DFT results

compound; symmetry; system; theory; V/N [Å^3/atom]; lab value
tetragonal ZrOS; -; -; PBE; 13.9; ZrOS (P213): volume = 15.40 Å³/atom (diffraction)
Ni₂CuAl₃; P4mm, #99; +2.4% uniaxial deformation along [001]; PBEsol; 12.5; -
B₂NP; Cmm2, #35; pressure: 1.5 GPa; GFN1-xTB (tight binding); 12.0; -
CdHg₃STe₃; Pmm2, #25; -; LDA; 31.3; -
ordered Ge₀.₇₅Si₀.₂₅; P3̄m1, #164; (112̄0) in-plane biaxial strain of +1%; PET-OMAD-S (machine-learned potential); 22.3; -
SnPt2S6; P-31m; -2% biaxial strain in the (0001) plane; rev-vdW-DF2; 20.6; -
Ge2SiC; Cm; -; r2SCAN; 16.1; -
CdRuP₂; R3m, #160; -; r2SCAN; 20.8; -
Mg2Zn2SeTe3; Fmm2; -; PBE; 30.8; -
ordered GaP₀.₅As₀.₅; Pmm2, #25; -; SevenNet-l3i5 (machine-learned potential); 22.1; -
CdHgZnS₃; P3m1, #156; (0001) in-plane biaxial strain of -1%; PBE; 24.0; -
Zr₅Sn₃Se; P6₃/mcm, #193; (0001) in-plane biaxial strain of +0.8%; PET-OMAD-S (machine-learned potential); 21.2; -
Y3AlO6; R3; -; PET-MAD-S 1.6 (machine-learned potential); 12.7; -
Co3PdSi4; R3; -1% biaxial strain in the (10-10) plane; GFN1-xTB (tight binding); 12.2; -
Al₄As₃PO₁₆; I4̄, #82; +3% uniaxial deformation along [001]; PET-MAD-S 1.6 (machine-learned potential); 16.2; -
Tb₂EuNi₂; C2/m, #12; -; PBE+U; 24.3; -